Simulation summary

GaAuS₂ (R3̄m, rhombohedral); r²SCAN; calculated density: 6.811 g/cm³; mean distance to the closest neighbouring atom: 2.331 angstrom; lattice parameter along the a axis: 3.605 angstrom; c-axis length: 21.50 angstrom; Ga-site bond length averaged over the 6 nearest neighbours: 2.450 angstrom
PtPd₂Nb (P4/mmm, tetragonal); LDA; N(E) within ~0.2 eV of E_F: 1.410 states/eV per atom; average Fermi velocity: 2.401 10⁵ m/s
Ti3Ru (Immm), +2% biaxial strain in the (001) plane; HLE17; N(E) within ~0.2 eV of E_F: 1.296 states/eV per atom; average Fermi velocity: 2.430 10⁵ m/s
AlCdPSe (R3m, rhombohedral); LDA; harmonic mean of the directional hole effective masses: 0.278 m0
Zn₃RuCa₂ (R3̄m, rhombohedral); r²SCAN; lattice parameter along the a axis: 5.436 angstrom; c-axis length: 13.07 angstrom; calculated density: 5.623 g/cm³; mean distance to the closest neighbouring atom: 2.826 angstrom; average distance from Ca to its 16 nearest neighbors: 3.203 angstrom
MoNbSeTe₃ (P3m1, trigonal); rVV10 (remark: doubtful: two programs disagree under rVV10); N(E) within ~0.2 eV of E_F: 0.538 states/eV per atom
Al₃Fe₄ (I4/mmm, tetragonal), +3% [001] uniaxial strain; LDA; magnetization M: 1.08 μB per atom
Zn₃MgTe₂SSe (Amm2, orthorhombic); r²SCAN; mean atomic volume: 25.7 A^3/atom
YPbSnI₇ (Cm, monoclinic); PBEsol; harmonic mean of the directional hole effective masses: 1.733 m0; Voigt–Reuss–Hill shear modulus: 7.87 GPa; modulus of elasticity (Hill average): 19.34 GPa; Poisson's ratio (Hill): 0.229; v_L (polycrystal): 2.034 km/s
Ir2NiAu2 (R-3m); optPBE-vdW; N(E) within ~0.2 eV of E_F: 1.094 states/eV per atom; near-E_F spin polarization: -11.97 %; highest spin magnetic moment among all atomic sites: 0.176 μB
cesium hexabromohafnate (Cs₂HfBr₆) (P3̄m1, trigonal); r²SCAN; energy difference ΔE with respect to the Fm3̄m phase: 18.94 meV atom⁻¹
aluminium arsenide (AlAs), +3% [110] uniaxial strain; LAK; strain-induced change in total energy: 7.761 meV atom⁻¹; stress along the uniaxial loading direction (positive for tension): 3.481 GPa
zirconium(IV) sulfide (ZrS₂) (R3̄m, rhombohedral); rVV10; softest optical mode frequency at q = 0 (negative if unstable): 23.73 cm^-1
NbZrGe (I4/mmm, tetragonal); r²SCAN+SOC; mean atomic volume: 18.6 A^3/atom
Au₂AgSb₂Sn (P4̄m2, tetragonal); PET-OMat-S (machine-learned potential); Voigt–Reuss–Hill shear modulus: 4.88 GPa; modulus of elasticity (Hill average): 14.29 GPa; elastic stiffness c11: 77.68 GPa; elastic stiffness c12: 71.33 GPa; elastic stiffness c13: 62.56 GPa; elastic stiffness c33: 74.09 GPa
AgCNS (C2/c, monoclinic), applied [010]–[100] shear of +1.5%; DD-RSH-CAM; calculated bandgap energy: 4.47 eV; vs lab value: AgCNS (C2/c): band gap 3.4 eV (powder, nanostructure, diffuse reflectance)
NbWC (P3m1); LDA; N(E) within ~0.2 eV of E_F: 0.353 states/eV per atom; average Fermi velocity: 6.406 10⁵ m/s
SiSbSe3 (R-3); rVV10; elastic stiffness c33: 33.27 GPa; elastic stiffness c44: 9.95 GPa; Poisson's ratio (Hill): 0.292
r-BN (R3m), +0.75% biaxial strain in the (0001) plane; HSE06; calculated direct gap E_g,dir: 6.062 eV; vs lab value: BN (hexagonal (layered), P63/mmc): smallest direct gap 6.42 eV (film, 300 K, photocurrent excitation spectroscopy)
As₄O₂Se₃S (P1, triclinic); rVV10 (remark: doubtful); harmonic mean of the directional hole effective masses: 0.318 m0
Pb₃Sn₂Se₆ (C2, monoclinic); HSE06; formation energy: -0.47 eV/atom
Sc2AlN3 (Immm), at 6 GPa; SCAN0; calculated direct gap E_g,dir: 3.832 eV
ScLuB₄ (Pmmm, orthorhombic); HSE06; N(E) within ~0.4 eV of E_F: 0.223 states/eV per atom; enthalpy of mixing ΔH_mix from the P6/mmm end members ScB₂ and LuB₂: 11.17 meV atom⁻¹
Al₃InSb₂P₂ (P3m1, trigonal), under uniaxial strain of +1.5% in the [11̄00] direction, other dimensions fixed; PBEsol; strain-induced change in total energy: 1.918 meV atom⁻¹; stress along the uniaxial loading direction (positive for tension): 1.561 GPa